{"compound": "hexagonal WN2", "space_group": "P63/mmc, #194", "method": "PET-OMAD-S (machine-learned potential)", "bulk modulus [GPa]": 354}
{"compound": "KBiHf2O6", "space_group": "C2/m", "method": "MACE-MPA-0 (machine-learned potential)", "bulk modulus [GPa]": 96}
{"compound": "hexagonal RuPdSi", "space_group": "P-62m, #189", "method": "PET-OMat-S (machine-learned potential)", "bulk modulus [GPa]": 200}
{"compound": "tetragonal YScN2", "space_group": "P4/mmm, #123", "method": "r²SCAN", "bulk modulus [GPa]": 186}
{"compound": "cubic Sb", "space_group": "Pm-3m, #221", "method": "RPBE+D3", "bulk modulus [GPa]": 61, "measured": "Sb (trigonal, R-3m): bulk modulus = 40.4 GPa (single crystal, 295 K, Reuss value from single-crystal elastic constants)"}
{"compound": "MnFeNi6", "space_group": "Fm-3m", "method": "MEAM (force field)", "bulk modulus [GPa]": 178}
{"compound": "MgY", "space_group": "P-6m2", "method": "GGA-PBEsol", "bulk modulus [GPa]": 37, "measured": "MgY (Pm-3m): bulk modulus = 42 GPa (Voigt average from measured stiffnesses)"}
{"compound": "β-Si3N4", "space_group": "P63/m, #176", "system": "P63 before optimization", "method": "SevenNet-l3i5 (machine-learned potential)", "bulk modulus [GPa]": 228, "measured": "bulk modulus = 270 GPa (equation of state)"}
{"compound": "tetragonal Ga2CaSe4", "space_group": "I-4, #82", "method": "DFT-LDA", "bulk modulus [GPa]": 33}
{"compound": "trigonal AlInYN3", "space_group": "P3m1, #156", "method": "r²SCAN", "bulk modulus [GPa]": 195}
{"compound": "tetragonal PdNi2Co", "space_group": "I-4m2, #119", "method": "PET-OMat-S (machine-learned potential)", "bulk modulus [GPa]": 172}
{"compound": "Li2Ca4AgCd", "space_group": "R-3m", "method": "GGA-PBE", "bulk modulus [GPa]": 27}
{"compound": "tetragonal TiSrO3", "space_group": "P4mm, #99", "method": "PBEsol+U", "remark": "doubtful", "bulk modulus [GPa]": 183, "measured": "TiSrO3 (cubic perovskite, Pm-3m): bulk modulus = 173.3 GPa"}
{"compound": "trigonal As3Se2S", "space_group": "P-3m1, #164", "method": "PET-MAD-S 1.6 (machine-learned potential)", "bulk modulus [GPa]": 72}
{"compound": "tetragonal Cu3AgCo4", "space_group": "I4/mmm, #139", "method": "EAM (force field)", "bulk modulus [GPa]": 130}
{"compound": "hexagonal NbW3S8", "space_group": "P-6m2, #187", "method": "GFN1-xTB (tight binding)", "bulk modulus [GPa]": 60}